Computed values

r2SCAN+rVV10 predicts that monoclinic SbTe2Se6 (C2/m) has a bulk modulus B of 31 GPa.

r2SCAN predicts that HfTi5C4 (C2/m) has a hyperbolic window width ΔE of 0.00 eV, a C*ab of 2, a color coordinate L* of 72, a CIE a* of -1, a b* (yellowness/blueness) of 2 and a smallest principal plasma frequency ħω_p of 1.77 eV.

r2SCAN gives Co2TiSi (Fm-3m) an E_f of -0.69 eV/atom. Experimentally, Co2TiSi (Fm-3m) has a formation enthalpy of -245.6 kJ/mol (powder, 298 K, high-temperature direct synthesis calorimetry).

r2SCAN, of the electrons alone, at long wavelengths gives orthorhombic BeSiN2 (Pna21) a Δn of 0.043 and a real part of the refractive index of 2.067.